Compound & Symmetry & Case & Method & Remark & Result & experiment \\
\hline
rhombohedral ordered Hg0.5Zn0.5Te & R3m & - & rev-vdW-DF2 & without LO-TO splitting & highest zone-center phonon frequency 164 cm-1 & - \\
tetragonal BaAl2HfO6 & P4/mmm & at p = 2.5 GPa & revTPSS & - & mean electron effective mass 0.52 m_e & - \\
orthorhombic ZrW3S8 & Pmm2 & - & PBE & - & density of states within about 0.4 eV of the Fermi level 0.278 states/eV per atom & - \\
IrNi3Si4 & Pm & - & r²SCAN & doubtful: it includes the strain energy of another functional's geometry & formation energy -0.54 eV/atom & - \\
monoclinic C2SiN4 & Pm & - & PET-OMAD-S (machine-learned potential) & doubtful: the cell isn't fully relaxed & volume 7.4 Å³/atom & - \\
BaSrTi2O6 & Fm-3m & - & PET-OMat-S (machine-learned potential) & - & volume 12.7 Å³/atom & - \\
monoclinic HfTi2SiO8 & C2/m & - & PW91 & doubtful & mean electron effective mass 1.14 m_e & - \\
rhombohedral nickel(II) sulfide (NiS) & R-3m & - & PBE & - & volume 13.3 Å³/atom & NiS (R3m): volume 14.02 Å³/atom (diffraction) \\
monoclinic In3AlSb3As & Pm & uniaxial strain ∥ [010]: +3.6%, transverse dimensions constant & PBE & - & energy relative to the unstrained cell 8.615 meV/atom; uniaxial stress, positive in tension 2.212 GPa & - \\
TaNb4CN4 & P3m1 & - & PET-OMAD-S (machine-learned potential) & - & shear modulus (Hill average) 178.5 GPa; Young's modulus (Hill average) 445.1 GPa; elastic constant C11 508.2 GPa; elastic constant C12 167.9 GPa; elastic constant C13 157.3 GPa; elastic constant C33 672.3 GPa & - \\
tetragonal ordered Sn0.5Ge0.5O & P4/nmm & biaxial ε_∥ = +1.5%, (001) plane & HSE06@PBE & - & theoretical smallest direct gap 2.608 eV & - \\
hexagonal tin carbide (SnC) & P6_3mc & - & LAK & - & theoretical band gap 1.22 eV & - \\